Computed values

- SnS2 (Fd-3m): rVV10 (remark: doubtful) orientation-averaged phonon thermal conductivity at room temperature 4.694 W/(m·K), directionally averaged lattice thermal conductivity at room temperature without isotope scattering 4.759 W/(m·K) [measured: SnS2 (P-3m1): thermal conductivity 3.45 W/(m K) (nanostructure, 16 nm, in the basal plane, 295 K, microfabricated thermoelectric measurement platform)]
- HfBa₆O₈ (Fm-3m, #225): PET-MAD-S 1.6+D3(BJ) (machine-learned potential) orientation-averaged phonon thermal conductivity at room temperature 1.659 W/(m·K), directionally averaged lattice thermal conductivity at room temperature without isotope scattering 1.661 W/(m·K)
- AlB₇P₈ (P3m1, #156): DFT-PBEsol orientation-averaged phonon thermal conductivity at room temperature 116.5 W/(m·K), basal-plane (⊥ c) lattice thermal conductivity at room temperature 121.6 W/(m·K), phonon thermal conductivity along the c-axis at room temperature 106.1 W/(m·K), directionally averaged lattice thermal conductivity at room temperature without isotope scattering 119.1 W/(m·K)
- wurtzite BP (P6₃mc, #186): DFT (r2SCAN) orientation-averaged phonon thermal conductivity at room temperature 405.4 W/(m·K), basal-plane (⊥ c) lattice thermal conductivity at room temperature 427.7 W/(m·K), phonon thermal conductivity along the c-axis at room temperature 360.9 W/(m·K), directionally averaged lattice thermal conductivity at room temperature without isotope scattering 440.1 W/(m·K) [measured: BP (F-43m): thermal conductivity 490 W/(m K), thermal conductivity 350 W/(m K) (300 K)]
- CdAs2 (I4122), -0.8% uniaxial strain along [110]: PET-OMat-S (machine-learned potential) orientation-averaged phonon thermal conductivity at room temperature 1.958 W/(m·K), basal-plane (⊥ c) lattice thermal conductivity at room temperature 1.455 W/(m·K), phonon thermal conductivity along the c-axis at room temperature 2.966 W/(m·K), directionally averaged lattice thermal conductivity at room temperature without isotope scattering 1.967 W/(m·K)
- NaCl: PET-OMAD-S+D3(BJ) (machine-learned potential) orientation-averaged phonon thermal conductivity at room temperature 7.280 W/(m·K), directionally averaged lattice thermal conductivity at room temperature without isotope scattering 7.415 W/(m·K) [measured: thermal conductivity 6.4 W/(m K) (rock salt, 298 K)]
- ordered Mg₀.₇₅Zn₀.₂₅O (Pmmm, #47), 12 GPa: PET-MAD-S 1.6 (machine-learned potential) orientation-averaged phonon thermal conductivity at room temperature 31.58 W/(m·K), directionally averaged lattice thermal conductivity at room temperature without isotope scattering 33.55 W/(m·K)
- Ga₃N₂P (P31m, #157): PET-OMat-S (machine-learned potential) orientation-averaged phonon thermal conductivity at room temperature 31.32 W/(m·K), basal-plane (⊥ c) lattice thermal conductivity at room temperature 29.24 W/(m·K), phonon thermal conductivity along the c-axis at room temperature 35.46 W/(m·K), directionally averaged lattice thermal conductivity at room temperature without isotope scattering 32.32 W/(m·K)
- MgZn3S4 (P3m1): PET-OMat-S (machine-learned potential) orientation-averaged phonon thermal conductivity at room temperature 14.94 W/(m·K), basal-plane (⊥ c) lattice thermal conductivity at room temperature 16.88 W/(m·K), phonon thermal conductivity along the c-axis at room temperature 11.06 W/(m·K), directionally averaged lattice thermal conductivity at room temperature without isotope scattering 15.51 W/(m·K)
- YVO4 (I41/amd), at 1.5 GPa: PET-OMAD-S+D3(BJ) (machine-learned potential) orientation-averaged phonon thermal conductivity at room temperature 7.872 W/(m·K), basal-plane (⊥ c) lattice thermal conductivity at room temperature 6.623 W/(m·K), phonon thermal conductivity along the c-axis at room temperature 10.37 W/(m·K), directionally averaged lattice thermal conductivity at room temperature without isotope scattering 7.880 W/(m·K) [measured: YVO4 (I41/amd): thermal conductivity 9.5 W/(m K) (single crystal, along c, undoped, approximate literature average); YVO4 (I41/amd) at ambient pressure: thermal conductivity 12.1 W/(m K) (along c, 295 K, quasi-one-dimensional flash method), thermal conductivity 8.9 W/(m K) (in the basal plane, 295 K, quasi-one-dimensional flash method)]
- BaNa₄P₂ (R-3m, #166): DFT (r2SCAN) orientation-averaged phonon thermal conductivity at room temperature 0.841 W/(m·K), basal-plane (⊥ c) lattice thermal conductivity at room temperature 0.910 W/(m·K), phonon thermal conductivity along the c-axis at room temperature 0.705 W/(m·K), directionally averaged lattice thermal conductivity at room temperature without isotope scattering 0.842 W/(m·K)
- Cd₂CaSb₂ (P-3m1, #164): PET-OMAD-S (machine-learned potential) (remark: doubtful) orientation-averaged phonon thermal conductivity at room temperature 1.533 W/(m·K), basal-plane (⊥ c) lattice thermal conductivity at room temperature 1.659 W/(m·K), phonon thermal conductivity along the c-axis at room temperature 1.281 W/(m·K), directionally averaged lattice thermal conductivity at room temperature without isotope scattering 1.538 W/(m·K) [measured: thermal conductivity 1.06 W/(m K) (295 K, less the electrons' part, measured total less a negligible Wiedemann-Franz part)]
- 8H-SiC (P63mc), at 7.5 GPa: PET-OMat-S (machine-learned potential) orientation-averaged phonon thermal conductivity at room temperature 391.9 W/(m·K), basal-plane (⊥ c) lattice thermal conductivity at room temperature 446.7 W/(m·K), phonon thermal conductivity along the c-axis at room temperature 282.5 W/(m·K), directionally averaged lattice thermal conductivity at room temperature without isotope scattering 446.1 W/(m·K) [measured: SiC (6H, P63mc) at ambient pressure: thermal conductivity 273 W/(m K) (single crystal, along c, 300 K, semi-insulating); SiC (hexagonal (listed as wurtzite), P63mc) at ambient pressure: thermal conductivity 4.9 W/(cm K); SiC (α, P63mc) at ambient pressure: thermal conductivity 490 W/(m K) (in the basal plane)]
- BeMgSe₂ (P-4m2, #115): DFT (r2SCAN) orientation-averaged phonon thermal conductivity at room temperature 24.68 W/(m·K), basal-plane (⊥ c) lattice thermal conductivity at room temperature 27.02 W/(m·K), directionally averaged lattice thermal conductivity at room temperature without isotope scattering 27.22 W/(m·K)
- SnSi7 (Pmm2): DFT (r2SCAN) (remark: doubtful: two programs disagree under PBEsol) orientation-averaged phonon thermal conductivity at room temperature 45.63 W/(m·K), directionally averaged lattice thermal conductivity at room temperature without isotope scattering 49.62 W/(m·K)
- ordered CdS₀.₄Se₀.₆ (Imm2, #44): PET-MAD-S 1.6 (machine-learned potential) orientation-averaged phonon thermal conductivity at room temperature 6.886 W/(m·K), directionally averaged lattice thermal conductivity at room temperature without isotope scattering 7.082 W/(m·K)
- ordered CdSe₀.₅S₀.₅ (P-4m2, #115): PET-OMAD-S+D3(BJ) (machine-learned potential) orientation-averaged phonon thermal conductivity at room temperature 6.084 W/(m·K), basal-plane (⊥ c) lattice thermal conductivity at room temperature 6.215 W/(m·K), phonon thermal conductivity along the c-axis at room temperature 5.823 W/(m·K), directionally averaged lattice thermal conductivity at room temperature without isotope scattering 6.241 W/(m·K)
- ordered Cd₀.₅Hg₀.₅S (P-4m2, #115): DFT (r2SCAN) (remark: doubtful: two programs disagree under PBEsol) orientation-averaged phonon thermal conductivity at room temperature 1.515 W/(m·K), basal-plane (⊥ c) lattice thermal conductivity at room temperature 1.719 W/(m·K), directionally averaged lattice thermal conductivity at room temperature without isotope scattering 1.531 W/(m·K)
- ZnTe, shear strain of +0.75% between the [110] and [001] directions: PET-OMAD-S (machine-learned potential) orientation-averaged phonon thermal conductivity at room temperature 26.80 W/(m·K), directionally averaged lattice thermal conductivity at room temperature without isotope scattering 28.11 W/(m·K) [measured: unstrained ZnTe (F-43m): thermal conductivity 18 W/(m K) (300 K)]
- ordered Sc₀.₂₅Ga₀.₂₅Al₀.₅N (Cmmm, #65): DFT (r2SCAN) (remark: doubtful: two programs disagree under PBEsol) orientation-averaged phonon thermal conductivity at room temperature 14.06 W/(m·K), directionally averaged lattice thermal conductivity at room temperature without isotope scattering 14.13 W/(m·K)
- ordered Cd₀.₆Mg₀.₄S₀.₆Se₀.₄ (R3m, #160): DFT-PBEsol (remark: doubtful) orientation-averaged phonon thermal conductivity at room temperature 8.133 W/(m·K), phonon thermal conductivity along the c-axis at room temperature 6.120 W/(m·K), directionally averaged lattice thermal conductivity at room temperature without isotope scattering 8.363 W/(m·K)
- GeSiC2 (R3m), +0.5% uniaxial strain along [0001]: PET-OMAD-S (machine-learned potential) orientation-averaged phonon thermal conductivity at room temperature 176.0 W/(m·K), basal-plane (⊥ c) lattice thermal conductivity at room temperature 203.1 W/(m·K), phonon thermal conductivity along the c-axis at room temperature 121.8 W/(m·K), directionally averaged lattice thermal conductivity at room temperature without isotope scattering 233.2 W/(m·K)
- ordered Mg₀.₅Zn₀.₅O (R3m, #160), 2.5 GPa: DFT (r2SCAN) orientation-averaged phonon thermal conductivity at room temperature 45.40 W/(m·K), basal-plane (⊥ c) lattice thermal conductivity at room temperature 50.75 W/(m·K), phonon thermal conductivity along the c-axis at room temperature 34.70 W/(m·K), directionally averaged lattice thermal conductivity at room temperature without isotope scattering 49.88 W/(m·K)
- 15R-ZnS (R3m), +4.5% biaxial strain in the (0001) plane: DFT-PBEsol (remark: doubtful: a label or description may not fit the structure that was computed) orientation-averaged phonon thermal conductivity at room temperature 17.14 W/(m·K), basal-plane (⊥ c) lattice thermal conductivity at room temperature 17.38 W/(m·K), phonon thermal conductivity along the c-axis at room temperature 16.66 W/(m·K), directionally averaged lattice thermal conductivity at room temperature without isotope scattering 17.83 W/(m·K) [measured: unstrained ZnS (cubic, F-43m): thermal conductivity 0.27 W/(cm K) (300 K); unstrained ZnS (phase not stated): thermal conductivity 27 W/(m K) (polycrystal, CVD, multispectral grade); unstrained ZnS (wurtzite, P63mc): thermal conductivity 27 W/(m K) (in the basal plane)]
- GaIn₂As₃ (P3m1, #156): PET-OMat-S (machine-learned potential) orientation-averaged phonon thermal conductivity at room temperature 13.42 W/(m·K), basal-plane (⊥ c) lattice thermal conductivity at room temperature 13.67 W/(m·K), phonon thermal conductivity along the c-axis at room temperature 12.92 W/(m·K), directionally averaged lattice thermal conductivity at room temperature without isotope scattering 13.47 W/(m·K)
- NaMgAs (R-3m): DFT (r2SCAN) orientation-averaged phonon thermal conductivity at room temperature 5.485 W/(m·K), basal-plane (⊥ c) lattice thermal conductivity at room temperature 6.327 W/(m·K), phonon thermal conductivity along the c-axis at room temperature 3.801 W/(m·K), directionally averaged lattice thermal conductivity at room temperature without isotope scattering 5.520 W/(m·K)
- 2H-AlAgO₂, under biaxial strain of +2% in the (0001) plane: PET-OMAD-S (machine-learned potential) orientation-averaged phonon thermal conductivity at room temperature 29.59 W/(m·K), basal-plane (⊥ c) lattice thermal conductivity at room temperature 29.80 W/(m·K), phonon thermal conductivity along the c-axis at room temperature 29.18 W/(m·K), directionally averaged lattice thermal conductivity at room temperature without isotope scattering 29.92 W/(m·K)
- ScNiAs (F-43m), -1.5% biaxial strain in the (001) plane: PET-OMat-S (machine-learned potential) orientation-averaged phonon thermal conductivity at room temperature 15.15 W/(m·K), basal-plane (⊥ c) lattice thermal conductivity at room temperature 15.52 W/(m·K), phonon thermal conductivity along the c-axis at room temperature 14.41 W/(m·K), directionally averaged lattice thermal conductivity at room temperature without isotope scattering 15.62 W/(m·K)
- rock salt CaSe: DFT (r2SCAN) orientation-averaged phonon thermal conductivity at room temperature 16.79 W/(m·K), directionally averaged lattice thermal conductivity at room temperature without isotope scattering 18.61 W/(m·K)
- InAlAsSb (P3m1): PET-OMat-S (machine-learned potential) orientation-averaged phonon thermal conductivity at room temperature 14.59 W/(m·K), basal-plane (⊥ c) lattice thermal conductivity at room temperature 15.61 W/(m·K), phonon thermal conductivity along the c-axis at room temperature 12.55 W/(m·K), directionally averaged lattice thermal conductivity at room temperature without isotope scattering 14.68 W/(m·K)
- ordered Hg₀.₂₅Zn₀.₇₅Te (P3m1, #156): DFT (r2SCAN) (remark: doubtful: two programs disagree under PBEsol) orientation-averaged phonon thermal conductivity at room temperature 2.701 W/(m·K), basal-plane (⊥ c) lattice thermal conductivity at room temperature 3.299 W/(m·K), phonon thermal conductivity along the c-axis at room temperature 1.504 W/(m·K), directionally averaged lattice thermal conductivity at room temperature without isotope scattering 2.761 W/(m·K)
- tetragonal zircon VBiO₄: DFT (r2SCAN) orientation-averaged phonon thermal conductivity at room temperature 2.236 W/(m·K), basal-plane (⊥ c) lattice thermal conductivity at room temperature 1.886 W/(m·K), phonon thermal conductivity along the c-axis at room temperature 2.937 W/(m·K), directionally averaged lattice thermal conductivity at room temperature without isotope scattering 2.237 W/(m·K) [measured: VBiO4 (C2/c): thermal conductivity 1.74 W/(m K) (polycrystal, 96% dense, 295 K, laser flash diffusivity with DSC heat capacity)]